MgCdGa4O8 in R3m by WC (remark: doubtful: it includes the strain energy of another functional's geometry) -> E_form -1.92 eV/atom
MnBi2Te4 in R-3m, nanosheet, 1L by PET-OMat-S+D3(BJ) (machine-learned potential) -> E_form -0.15 eV/atom
Sc2GaAlN4 in P3m1 by PBEsol -> E_form -1.36 eV/atom
Ni3Sn2 in Pnma by LDA (remark: doubtful: it includes the strain energy of another functional's geometry) -> E_form -0.21 eV/atom; vs expt.: Ni3Sn2 (NiAs type, P63/mmc): formation enthalpy -157 kJ/mol (298 K)
Li2SeS in P6_3mc by PET-OMat-S (machine-learned potential) -> E_form -0.91 eV/atom
AuCuI2 in P3m1 by PBE -> E_form -0.12 eV/atom
Mo2ReS3Se3 in Cm, nanosheet, 1L by PBE+D3(BJ) -> E_form -0.55 eV/atom
In2NAs in Pmn21 by PET-OMat-S+D3(BJ) (machine-learned potential) -> E_form 0.04 eV/atom
ε-Au3In by PBEsol -> E_form -0.14 eV/atom
tetragonal LaC2 in I4/mmm by PBE+D3 (remark: doubtful: it includes the strain energy of another functional's geometry) -> E_form -0.22 eV/atom; vs expt.: formation enthalpy -17 kcal/mol (298 K)
Li4AgCuSb2 in R3m by vdW-DF-C09 (remark: doubtful: it includes the strain energy of another functional's geometry) -> E_form -0.41 eV/atom
GaAl4N5 in R3m by PBE -> E_form -1.20 eV/atom
HfZrTi2O8 in C222 by r²SCAN+rVV10 (remark: doubtful: it includes the strain energy of another functional's geometry) -> E_form -3.61 eV/atom
CoNiSi2 in P4/mmm by PBE (remark: doubtful: it includes the strain energy of another functional's geometry) -> E_form -0.35 eV/atom
B33 ZrNi in Cmcm by PBE -> E_form -0.47 eV/atom; vs expt.: formation enthalpy -101 kJ/mol, or -0.523 eV per atom (give or take 0.016, by direct synthesis calorimetry)
Al4P3Sb in Cm by LAK (remark: doubtful: it includes the strain energy of another functional's geometry) -> E_form -0.56 eV/atom
Zr3WRu2Si3 in Amm2 by BLYP (remark: doubtful: it includes the strain energy of another functional's geometry) -> E_form -0.67 eV/atom
WTiSi2 in P-6m2 by BLYP (remark: doubtful: it includes the strain energy of another functional's geometry) -> E_form -0.04 eV/atom
InGa3C3 in P-6m2 by PBEsol -> E_form 0.72 eV/atom
TaMoSe4 in Cm, sheet, 1 layer by LDA -> E_form -0.66 eV/atom
Ag3InBi2O6 in C2/m by PBEsol -> E_form -0.85 eV/atom
rock-salt TiN in Fm-3m by revPBE (remark: doubtful: it includes the strain energy of another functional's geometry) -> E_form -1.53 eV/atom; vs expt.: formation enthalpy -1.75 eV/atom (face-centred cubic)
Cu2SSe in P3m1 by PET-MAD-S 1.6 (machine-learned potential) -> E_form -0.21 eV/atom
MgZnGe2O6 in C2/c by LDA (remark: doubtful: it includes the strain energy of another functional's geometry) -> E_form -2.13 eV/atom
Bi3Sb3Se3TeS5, sheet by PBEsol -> E_form -0.27 eV/atom
NbN in I4_1md by PBE -> E_form -1.14 eV/atom; vs expt.: NbN (phase not stated): formation enthalpy -1.28 eV/atom (298 K)
MgZnSe2 in R3m by r²SCAN+D3(BJ) -> E_form -1.13 eV/atom
Ta3Si2Ge4 in C2 by r²SCAN (remark: doubtful: it includes the strain energy of another functional's geometry) -> E_form -0.25 eV/atom
TiW4 in C2/m by PBE (remark: doubtful: it includes the strain energy of another functional's geometry) -> E_form -0.05 eV/atom
SrCl2 in Pnnm by r²SCAN+D3(BJ) (remark: doubtful: it includes the strain energy of another functional's geometry) -> E_form -2.84 eV/atom; vs expt.: SrCl2 (cubic, Fm-3m): formation enthalpy -828.9 kJ/mol (298 K)
Yb4SeS3 in Pm-3m by r²SCAN -> E_form -2.41 eV/atom
Al4GaAsSb4 in Cm by r²SCAN -> E_form -0.29 eV/atom